First-principles data

LDA gives BaPt2In2 [I4/mmm] (at 3 GPa) a cell volume per atom of 22 Å^3/atom.
PBEsol gives hexagonal close-packed Pd a cell volume per atom of 15 Å^3/atom. When Pd (Fm-3m) is measured, the volume is 14.75 Å³/atom (diffraction).
r²SCAN gives Pd1 Pt1 V4 [P2/m, No. 10] a cell volume per atom of 14 Å^3/atom.
PBEsol gives gamma-FeSi₂ a cell volume per atom of 13 Å^3/atom. Measurements on FeSi2 (P4/mmm) find a volume of 12.88 Å³/atom (diffraction).
LDA gives HfSi [P63/mmc] a cell volume per atom of 23 Å^3/atom. In experiments on HfSi (Pnma), the volume is 16.97 Å³/atom (diffraction).
PBEsol gives Br1 Cs1 F6 [R3̄m, No. 166] (+0.75% (112̄0) biaxial strain) a cell volume per atom of 19 Å^3/atom. Experiment gives unstrained Br1 Cs1 F6 (R-3) a volume of 17.48 Å³/atom (diffraction).
r²SCAN predicts that Ag2 Br3 Cs1 [Immm, No. 71] has a cell volume per atom of 32 Å^3/atom.
PBEsol predicts that SrRuPb2O6 [R-3] has a cell volume per atom of 15 Å^3/atom.
MACE-MPA-0 (machine-learned potential) predicts that Fe2MnCo5Al4 [I4/mmm] has a cell volume per atom of 12 Å^3/atom.
Hartree-Fock predicts that Pd1 Pt1 Si2 Ti1 Zr1 [I2₁2₁2₁, No. 24] has a cell volume per atom of 18 Å^3/atom.
PET-OMAD-S (machine-learned potential) predicts that NiCu4 [I4/m] (-2.4% biaxial strain in the (001) plane) has a cell volume per atom of 11 Å^3/atom.
r2SCAN-L gives Al2 La1 Zn2 [I4/mmm, No. 139] a cell volume per atom of 20 Å^3/atom. As measured, it has a volume of 20.29 Å³/atom (diffraction).
PBEsol predicts that Hf1 N2 O4 Y2 Zr1 [C2, No. 5] has a cell volume per atom of 13 Å^3/atom.
PBEsol gives AgCuCdGeSe2S2 [C2] a cell volume per atom of 22 Å^3/atom.
HSE06 gives Pb3 Se4 Sn1 [R3̄m, No. 166] (-2% (0001) biaxial strain) a cell volume per atom of 28 Å^3/atom.
WC predicts that rutile IrO₂ has a cell volume per atom of 11 Å^3/atom. As measured, it has a volume of 10.68 Å³/atom (diffraction).
LDA gives Ni1 P1 Ti1 [P6̄m2, No. 187] a cell volume per atom of 12 Å^3/atom.
PBEsol predicts that Mn1 Rh1 Si1 Ti1 [F4̄3m, No. 216] has a cell volume per atom of 12 Å^3/atom.
PBEsol gives Ba2 O6 Sn1 Ta1 [P4/mmm, No. 123] (at 16 GPa) a cell volume per atom of 13 Å^3/atom.
PET-OMat-S (machine-learned potential) predicts that H1 La1 S1 [P6₃/mmc, No. 194] has a cell volume per atom of 18 Å^3/atom.
r2SCAN+rVV10 gives CaYNi2 [P4/mmm] a cell volume per atom of 19 Å^3/atom.
MS0 gives Al1 Hf2 [P6₃/mmc, No. 194] a cell volume per atom of 19 Å^3/atom.
PBEsol gives Sn1 Te4 Tl2 Zn2 [C2/m, No. 12] a cell volume per atom of 30 Å^3/atom.
HSEsol+SOC gives PdIn [P63/mmc] a cell volume per atom of 20 Å^3/atom.